β-Si3N4(0001), 4.4 Å film / PBE0@PBE / calculated minimum direct band gap 3.499 eV [lab value: bulk Si3N4 (Fd-3m): band gap = 5.05 eV]
AlInNSb(11-20) (R3m), 3.9 Å film / PBE+D3(BJ) / calculated minimum direct band gap 1.572 eV
HgMgSeTe (R3m) / PBE+D3(BJ) / calculated minimum direct band gap 0.351 eV
quartz (SiO2) (P3121), (0001) surface, 5.5 Å film / HSE03 / calculated minimum direct band gap 4.842 eV [lab value: bulk SiO2 (P42/mnm): optical gap = 8.75 eV (single crystal, 290 K, optical absorption threshold)]
PtK2F6(10-10) (P-3m1), 15.3 Å film / HSE06@PBE / calculated minimum direct band gap 4.589 eV
PtS2 (P-3m1), freestanding sheet, 2 layers / optB88-vdW / calculated minimum direct band gap 1.230 eV
rock-salt LiCl (Fm-3m), (001) surface, 5.1 Å film / DFT (PBE) / calculated minimum direct band gap 6.038 eV [lab value: bulk LiCl (Fm-3m): band gap = 9.5 eV (approximate, exciton absorption not clearly separated, optical absorption)]
ordered GeS0.4Te0.6(010) (Cm), 8.0 Å film / HSE06@PBE (remark: doubtful) / calculated minimum direct band gap 1.252 eV